Within DFT-LDA, Ga4TeSe2S in P3m1 is found to have a volume per atom of 24 Å³ per atom.
Cu2InScO4 in P-31m, no. 162 was studied in DFT (PBEsol), where its hole eff. mass (directional harmonic avg.) equals 2.515 m₀.
TaSi in P63/mmc, no. 194 (at 4.5 GPa) was studied in optB88-vdW, where its min. optical phonon freq. at Γ (imag. as negative) equals 68.01 cm^-1.
In experiments on unstrained Ba2CuTeO6 (I4/m), the volume is 13.50 Å³/atom (diffraction). Within MACE-MPA-0 (machine-learned potential), Ba2CuTeO6 in I4/mmm, no. 139 (+3% isotropic strain within the (110) plane) is found to have a volume per atom of 15 Å³ per atom.